[DFT (PBEsol)] monoclinic Na3InP2O8 in C2/m, #12: volume = 11.9 Å³ per atom [experiment: Na3InP2O8 (P21/m): volume = 11.85 Å³/atom (diffraction)]
[DFT (r2SCAN)] orthorhombic Na3BaCa2P2Sb in Amm2, #38: hole mass (harmonic mean over directions) = 0.451 m_e, highest zone-centre vibration of the computed cell = 243.2 cm⁻¹, energy of mixing from Na3Ba3P2Sb and Na3Ca3P2Sb in the P-62m structure = 12.14 meV/atom
[DFT (r2SCAN)] cubic Sr3InO in Pm-3m, #221 (remark: without LO-TO splitting): highest zone-center phonon frequency = 229 cm⁻¹
[DFT (PBEsol)] tetragonal Ca5Mg in P4/mmm, #123 (remark: without LO-TO splitting): highest zone-center phonon frequency = 196 cm⁻¹